formula & symmetry & case & theory & remark & average volume per atom [Å3/atom] & experiment \\
\hline
MnCo₂PtNi₄ & P4/mmm & - & SevenNet-0 (machine-learned potential) & - & 11.8 & - \\
C₂₈H₂₂O₂S₄ & P2₁/c & - & LDA & - & 9.9 & volume = 10.96 Å³/atom (173 K, diffraction) \\
Na₂Li₂MgZnTe₄ & Cm & under uniaxial strain of +3.6% in the [010] direction & PBEsol & - & 26.9 & - \\
magnesium thiogallate & R3m & - & SevenNet-0 (machine-learned potential) & - & 19.8 & MgGa2S4 (C2/c): volume = 20.81 Å³/atom (diffraction) \\
Ca₂ZrPt₇P₃ & I-4m2 & - & r²SCAN+SOC & - & 17.2 & - \\
Sc₂CI₂ & P-3m1 & (0001) biaxial strain, ε = -0.5% & HSE06+D3 & - & 23.1 & - \\
Co₇Al & Fm-3m & (001) biaxial strain, ε = -0.8% & PBEsol & - & 10.7 & - \\
NbIr₂ & P6/mmm & - & MACE-MPA-0 (machine-learned potential) & - & 15.7 & - \\
CoPd₄Zn & P4/mmm & at 3 gigapascals & r2SCAN & doubtful: the cell isn't fully relaxed & 13.8 & - \\
Zr₃Rh₂PdAlIn₂ & Amm2 & (001) biaxial strain, ε = -1% & PBEsol & - & 17.9 & - \\
CaMnF₆ & R-3 & - & WC & - & 15.1 & - \\
delafossite LaCuO₂ & R-3m & (10-10) biaxial strain, ε = -1.6% & r²SCAN+D4 & - & 17.6 & unstrained LaCuO2 (R-3m): volume = 18.10 Å³/atom (diffraction) \\